{"compound": "Nb₂ScLaO₈", "space_group": "I4̄", "method": "SevenNet-l3i5 (machine-learned potential)", "ΔH_f [eV/atom]": -2.99}
{"compound": "GeSiO₄", "space_group": "P2₁", "method": "RPBE", "ΔH_f [eV/atom]": -1.90}
{"compound": "GaInSSe", "system": "atomically thin sheet", "method": "PET-MAD-S 1.6+D3(BJ) (machine-learned potential)", "ΔH_f [eV/atom]": -0.66}
{"compound": "NiCoSi₄", "space_group": "R3̄m", "method": "MACE-MPA-0 (machine-learned potential)", "ΔH_f [eV/atom]": -0.44}
{"compound": "Al₂Ga₂SiCO₂", "space_group": "P3m1", "system": "1 + 1 superlattice", "method": "DFT-PBEsol", "ΔH_f [eV/atom]": -0.61}
{"compound": "Ag₂K₄AsP", "space_group": "C2/m", "system": "2 + 2 superlattice", "method": "DFT-r2SCAN", "ΔH_f [eV/atom]": -0.47}
{"compound": "ZnHgSeS", "space_group": "P3m1", "method": "DFT-r2SCAN", "ΔH_f [eV/atom]": -0.55}
{"compound": "In2GaAlAs4", "space_group": "Pm", "method": "PET-OMat-S (machine-learned potential)", "ΔH_f [eV/atom]": -0.29}
{"compound": "VNbTaC₂", "space_group": "R3m", "method": "DFT-PBE", "ΔH_f [eV/atom]": -0.55}
{"compound": "Mo4S4Se3Te", "space_group": "Pm", "method": "DFT (LDA)", "remark": "doubtful: it includes the strain energy of another functional's geometry", "ΔH_f [eV/atom]": -0.83}
{"compound": "TaVCN", "space_group": "P3m1", "method": "DFT-r2SCAN", "ΔH_f [eV/atom]": -0.77}
{"compound": "CoFe₆Mn", "space_group": "Amm2", "method": "DFT (LDA)", "remark": "doubtful: it includes the strain energy of another functional's geometry", "ΔH_f [eV/atom]": 0.06}
{"compound": "HfTiTaNbN4", "space_group": "P2/m", "system": "1 + 1 superlattice", "method": "LAK", "remark": "doubtful: it includes the strain energy of another functional's geometry", "ΔH_f [eV/atom]": -1.35}
{"compound": "SnSi2CGe2", "space_group": "Imm2", "method": "TPSS", "remark": "doubtful: it includes the strain energy of another functional's geometry", "ΔH_f [eV/atom]": 0.35}
{"compound": "Ru2IrNi", "space_group": "I4/mmm", "method": "DFT-r2SCAN", "remark": "doubtful: it includes the strain energy of another functional's geometry", "ΔH_f [eV/atom]": 0.10}
{"compound": "GaAlV₂Sc₂As₂", "space_group": "Pm", "system": "1 + 1 superlattice", "method": "DFT-PBEsol", "ΔH_f [eV/atom]": -0.51}
{"compound": "NiCoMn₂Si₂", "space_group": "P6̄m2", "system": "1 + 1 superlattice", "method": "RPBE", "remark": "doubtful: it includes the strain energy of another functional's geometry", "ΔH_f [eV/atom]": -0.35}
{"compound": "MnCdAsI", "space_group": "P3m1", "method": "DFT-PBE", "ΔH_f [eV/atom]": -0.06}
{"compound": "rock-salt CsBr", "space_group": "Fm3̄m", "method": "DFT-r2SCAN", "ΔH_f [eV/atom]": -2.12, "lab value": "CsBr (Pm-3m): formation enthalpy = -405.8 kJ/mol (298.15 K, evaluated thermochemical data)"}
{"compound": "MoZr₂HfC₂N₂", "space_group": "Pm", "system": "2 + 2 superlattice", "method": "DFT-PBEsol", "ΔH_f [eV/atom]": -0.78}
{"compound": "RuCoZnSi", "space_group": "F-43m", "method": "DFT-r2SCAN", "remark": "doubtful: it includes the strain energy of another functional's geometry", "ΔH_f [eV/atom]": -0.30}
{"compound": "CoPtNi", "space_group": "P3m1", "method": "DFT-PBE", "remark": "doubtful: it includes the strain energy of another functional's geometry", "ΔH_f [eV/atom]": 0.02}
{"compound": "GeSnO4", "space_group": "P21/m", "method": "DFT-PBEsol", "ΔH_f [eV/atom]": -1.63}
{"compound": "Ge₂SbScSe₅", "system": "atomically thin sheet", "method": "rev-vdW-DF2", "ΔH_f [eV/atom]": -0.62}